When Ca2NBr (R-3m) is calculated with DFT-PBEsol, the formation energy is -1.57 eV/atom. We ran DFT-PBEsol on a PtPd2Ni3Si3(010) slab (Amm2) (21.3 Å film) and found that its calculated band gap is 0.00 eV. We ran DFT-PBE on a (100) thin film of ordered Zr0.5Ti0.5O2 (about 8 Å thick, with Se for the outermost O) and found that its calculated band gap is 2.49 eV. When a body-centered cubic W(110) slab (4.5 Å film) is calculated with DFT (r2SCAN), the work function is 4.64 eV. Experimentally, the (110) surface of W (Im-3m) has a work function of 5.26 eV ((110) face, microstructure of 110 faces, surface ionization of sodium). When V_Ta⁰ in TaW2MoN4 (P3m1) (32-atom cell, from the pure elements) is calculated with PET-OMat-S (machine-learned potential), the formation energy is 1.33 eV. We ran HSE03 on a 2D slab of orthorhombic GeS (Pnma) (5 layers) and found that its electron affinity is 3.48 eV. Experimentally, GeS (Pnma) has an electron affinity of 4.11 eV (photoemission ionisation energy minus band gap). When KHg2 (Imma) is calculated with DFT-PBEsol, the density of states within about 0.4 eV of the Fermi level is 0.470 states/eV per atom. We ran PBE+D3(BJ) on a 2D slab of Bi4AsTe4Cl (C2/m) (2 layers) and found that its electron affinity is 4.70 eV.